{"compound": "InAl₅As₅Sb", "space_group": "Cm", "method": "AM05", "directional harmonic mean hole mass ⟨1/mh*⟩⁻¹ [m_e]": 0.204}
{"compound": "Mg₂GeTe₄", "space_group": "I4̄2m", "system": "at the lattice parameters of Mg₂SiTe₄", "method": "WC", "remark": "doubtful: the differences between the cells may be largely numerical noise or rounding", "C44 [GPa]": 15.70}
{"compound": "Cu₂HgSiS₃Se", "space_group": "Cm", "method": "M11", "theoretical band-gap energy [eV]": 5.82}
{"compound": "CdCN₂", "space_group": "I4̄2d", "method": "HSE06@PBE", "theoretical Eg^dir [eV]": 4.090}
{"compound": "Ni₅GaP", "space_group": "P4/mmm", "system": "(100) biaxial strain, ε = +2%", "method": "r2SCAN+SOC", "average DOS within approximately ±0.2 eV of the Fermi level [states/eV per atom]": 0.186, "ΔE vs. the undeformed cell [meV per atom]": 8.236, "average in-plane normal stress (+ tensile, − compressive) [GPa]": 5.574}
{"compound": "CaS₂C₂O₆F₆", "space_group": "R3̄", "method": "rev-vdW-DF2", "remark": "doubtful: the pseudopotential, basis or grid may have caused an error", "volume per atom [Å³ per atom]": 14.8}
{"compound": "Mn3Ni5", "space_group": "Cmmm", "system": "-1% uniaxial strain along [010]", "method": "SOGGA", "average DOS within approximately ±0.2 eV of the Fermi level [states/eV per atom]": 0.866, "spin polarization P close to the Fermi level [%]": 19.16, "largest single-site spin moment (m_max) [μ_B]": 3.275}
{"compound": "In₂Ga₃AlAs₆", "space_group": "C222", "system": "(001) biaxial strain, ε = -1.5%", "method": "TM", "ΔE vs. the undeformed cell [meV per atom]": 3.775, "average in-plane normal stress (+ tensile, − compressive) [GPa]": -1.423}
{"compound": "HfV₃Mg₂C₂", "space_group": "P3m1", "method": "PET-OMat-S (machine-learned potential)", "C44 [GPa]": 40.84, "νH": 0.275, "longitudinal wave velocity of the polycrystalline aggregate [km s⁻¹]": 5.462, "aggregate shear-wave velocity VS [km s⁻¹]": 3.045, "elastic-constant Debye temperature TD [K]": 412.3}
{"compound": "In5Sn2", "space_group": "C2/m", "system": "+0.5% uniaxial strain along [100]", "method": "r²SCAN", "a [Å]": 10.98, "unit-cell parameter b [Å]": 4.779, "lattice parameter c [Å]": 7.179, "crystal density [g/cm³]": 7.196, "average nearest-neighbor distance [Å]": 3.270, "shortest center-to-vertex distance in the Sn coordination polyhedron [Å]": 3.225}
{"compound": "Ga₇AlTeSe₇", "space_group": "P3m1", "method": "HSE06+D3", "theoretical Eg^dir [eV]": 1.473}
{"compound": "Sc₃Zr₃MnSb₂", "space_group": "P6̄2m", "system": "under 3 GPa", "method": "GGA-PBEsol", "a [Å]": 7.655, "lattice parameter c [Å]": 3.621, "crystal density [g/cm³]": 6.390, "average nearest-neighbor distance [Å]": 2.794, "shortest center-to-vertex distance in the Mn coordination polyhedron [Å]": 2.575, "maximum distance from Mn to its first-shell neighbors [Å]": 2.575}
{"compound": "CoAu₂CuBi₂", "space_group": "C2/m", "method": "GGA-PBEsol", "Bi-site bond length averaged over the 9 nearest neighbours [Å]": 2.939}
{"compound": "Nb₄InSnC₂", "space_group": "P6̄m2", "method": "r²SCAN", "theoretical band-gap energy [eV]": 0.00}
{"compound": "MgCoPt₂B", "space_group": "P4/mmm", "system": "at the lattice parameters of MgCoNi₂B", "method": "PET-OMat-S (machine-learned potential)", "G_VRH [GPa]": 135.9, "Young's modulus (Voigt–Reuss–Hill average) [GPa]": 364.3, "C11 [GPa]": 821.1, "C12 [GPa]": 278.2, "C13 [GPa]": 219.0, "C33 [GPa]": 478.6}
{"compound": "Ag₃RhCo₆", "space_group": "P3m1", "method": "PBEsol+DMFT", "largest long-lived d-shell local moment in the paramagnetic state [μ_B]": 1.530, "max. d-shell μ_inst [μ_B]": 1.849, "quasiparticle mass enhancement factor m*/mb": 2.936}
{"compound": "B₂F₃I₃", "space_group": "P6̄", "system": "under 1 GPa", "method": "DFT-LDA", "theoretical band-gap energy [eV]": 2.01}
{"compound": "Sr₂AuAsO₆", "space_group": "C2/m", "method": "GGA-PBEsol", "ΔEf [eV per atom]": -1.83}
{"compound": "NbTa₃Co₇Cu", "space_group": "P3m1", "method": "PET-OMat-S (machine-learned potential)", "G_VRH [GPa]": 86.62, "Young's modulus (Voigt–Reuss–Hill average) [GPa]": 227.8, "C11 [GPa]": 357.4, "C12 [GPa]": 134.0, "C13 [GPa]": 134.6, "C33 [GPa]": 327.5}
{"compound": "Sb₂Ga₂S₅Se", "space_group": "C2", "method": "GGA-PBEsol", "theoretical Eg^dir [eV]": 1.303}
{"compound": "ordered Sr₂.₅Ca₀.₅Hg₂", "space_group": "P4/mmm", "method": "OFR2", "remark": "doubtful: it includes the strain energy of another functional's geometry", "ΔEf [eV per atom]": -0.43}
{"compound": "SrCd₂YTe₄", "space_group": "P2/m", "method": "r²SCAN", "remark": "doubtful: the average over energy may be far from the value at the Fermi level itself, and can even change the other way", "average DOS within approximately ±0.4 eV of the Fermi level [states/eV per atom]": 0.364}
{"compound": "Rb2PdO2", "space_group": "Immm", "method": "DFT-LDA", "theoretical Eg^dir [eV]": 1.388}
{"compound": "SrAl₂ZrO₆", "space_group": "R32", "method": "rigid-ion Morse (force field)", "volume per atom [Å³ per atom]": 10.4}
{"compound": "Co₄ZnIn₃", "space_group": "P4/mmm", "method": "HSE", "volume per atom [Å³ per atom]": 13.8}
{"compound": "Ga2Si2S7", "space_group": "C2/m", "method": "GGA-PBEsol", "remark": "without LO-TO splitting", "highest-frequency Γ mode without LO–TO splitting [cm^-1]": 509}
{"compound": "chalcopyrite AgGaS2", "space_group": "I-42d", "method": "HSE", "theoretical band-gap energy [eV]": 2.27, "experiment": "band gap 2.73 eV"}
{"compound": "CdMnTe2", "space_group": "Cm", "system": "-2% biaxial strain in the (001) plane", "method": "GGA-PBEsol", "volume per atom [Å³ per atom]": 31.0}
{"compound": "LiNbO3-type MgTiO₃", "space_group": "R3c", "system": "uniaxially strained by +0.75% along [11̄00]", "method": "GGA-PBEsol", "volume per atom [Å³ per atom]": 10.2, "experiment": "unstrained MgTiO3 (R-3): volume 10.25 Å³/atom (diffraction)"}
{"compound": "Ag₃InSnBi", "space_group": "R3", "method": "PET-OMAD-S (machine-learned potential)", "ΔEf [eV per atom]": 0.03}
{"compound": "Nb₆FeAl₂", "space_group": "P6̄2m", "method": "r²SCAN", "average DOS within approximately ±0.2 eV of the Fermi level [states/eV per atom]": 0.643}
{"compound": "Ta₇Mo", "space_group": "P4/mmm", "method": "r²SCAN", "a [Å]": 4.642, "lattice parameter c [Å]": 6.584, "crystal density [g/cm³]": 15.95, "average nearest-neighbor distance [Å]": 2.834}